Calculations on a (010)-oriented slab of titanium monosilicide (around 12 angstroms thick, outermost titanium swapped out for zirconium) with PW91 yield an electronic DOS in a window of about ±0.2 eV centered on the Fermi energy of 0.668 states/eV per atom.
Calculations on a (1 1 0) slab of V-Co-Sn compound VCo2Sn in Fm-3m (film thickness 4.2 Å) with PBEsol yield a work function of 4.69 eV.
Calculations on Ta2WN3 in P-62m with PET-MAD-S 1.6 (machine-learned potential) yield a GH of 172.1 GPa, a Young's modulus E in the Hill approximation of 439.6 GPa, a second-order elastic constant C11 of 545.9 GPa, a second-order elastic constant C12 of 282.4 GPa, a second-order elastic constant C13 of 145.2 GPa and a second-order elastic constant C33 of 720.6 GPa.
Calculations on lanthanum on the barium site (site 1 of 3) in barium cadmium fluoride (Ba3CdF8) in Pm (1 in every 6 substituted) with PBEsol (remark: doubtful) yield a substitution energy of -0.22 eV.
Calculations on a (1 0 0) slab of barium nickel germanide (Ba2Ni5Ge4) in C2/m (film thickness 16.2 Å) with WC (remark: doubtful) yield an electronic DOS in a window of about ±0.2 eV centered on the Fermi energy of 0.545 states/eV per atom.
With TPSS, we obtain for hafnium on the tantalum site in TaSiAs in P4/nmm (1 in every 8 substituted) (remark: doubtful: it includes the strain energy of another functional's geometry) a substitution energy of -0.71 eV.
With PBEsol, we obtain for SrPbZrHfO6 in I-4 a density ρ of 8.034 g/cc, an average nearest-neighbor distance of 2.177 Å, a lattice parameter a of 5.734 Å, a c-axis lattice parameter of 8.305 Å, an average distance between Sr and its 8 nearest neighbours of 2.723 Å and an average distance between Pb and its 8 nearest neighbours of 2.749 Å.
With LDA, we obtain for ZrMoCN in P3m1 a second-order elastic constant C13 of 176.5 GPa, a second-order elastic constant C33 of 623.1 GPa and a second-order elastic constant C44 of 147.7 GPa.
Calculations on ferric oxide in R-3c with MACE-MPA-0 (machine-learned potential) yield an atomic volume of 10.9 Å³/atom. As measured, Fe2O3 (R-3c) has a volume of 10.06 Å³/atom (diffraction).
Calculations on lead on the bismuth site (3-fold site) in BiSbS3 in Cm (1 in every 6 substituted) with PBE+D3 (remark: doubtful) yield a net spin magnetisation per cell of 0.002 μ_B and a maximum spin magnetic moment on a single atom of 0.000 μ_B.
Calculations on the Co-Pt-Cu-Al compound Co2Pt3CuAl6 in Pmm2 with PBEsol yield an electronic DOS in a window of about ±0.4 eV centered on the Fermi energy of 0.362 states/eV per atom.
Calculations on the (100) surface of MgHg4S5 in I-4m2 (6.2 Å film) with PBE+D3 yield an E_vac − E_VBM of 5.24 eV.
With r2SCAN, we obtain for a sheet of Pb3BiSb5Te12 an E_vac − E_VBM of 5.32 eV.
With r2SCAN+rVV10, we obtain for a two-dimensional (2D) nanosheet of boron nitride in P-6m2 (3 layers thick) an E_vac − E_VBM of 6.02 eV.
Calculations on indium on the silicon site (site 1 of 2) in Ge3Si3N8 in C2 (1 in every 6 substituted) with PBEsol (remark: doubtful) yield a substitution energy of 4.25 eV.
Calculations on V4Sn3GeH4 in P-6m2 with MACE-MPA-0 (machine-learned potential) (remark: doubtful: it relaxed to a cell whose proportions differ from the given one's by over 8%) yield a compression modulus of 110 GPa.
With MACE-MPA-0 (machine-learned potential), we obtain for Co3Tc in Pm-3m an atomic volume of 11.6 Å³/atom.
Calculations on bromine on the tellurium site in rock-salt tin telluride in Fm-3m (1 in every 16 substituted) with revTPSS yield a calculated gap between the highest occupied and lowest unoccupied levels of 0.000 eV.
With PBE, we obtain for lutetium on the strontium site in fluorite-type strontium chloride in Fm-3m (1 in every 16 substituted) a maximum spin magnetic moment on a single atom of 0.629 μ_B.
With r2SCAN, we obtain for a neutral potassium monovacancy in KYOS in Pmm2 (supercell of 32 atoms) a net spin magnetisation per cell of 1 μ_B and a maximum spin magnetic moment on a single atom of 0.339 μ_B.
With PBEsol, we obtain for Cd4HgTeSe4 in Cm a heat of formation of -0.44 eV per atom.
With SCAN, we obtain for the (11-20) surface of InGaTe2 in R-3m (8.4 Å film) (remark: doubtful: it includes the strain energy of another functional's geometry) a γ_surf of 0.20 J/m^2.
With PBE, we obtain for magnesium zinc cadmium telluride (Mg3Zn2CdTe6) in P31m a CBM effective mass of 0.11 m0.
With r2SCAN, we obtain for bridgmanite (magnesium metasilicate) in Pnma (remark: doubtful: it includes the strain energy of another functional's geometry) a heat of formation of -2.92 eV per atom. Experiment gives it a formation enthalpy of -1450 kJ/mol (perovskite, 298 K).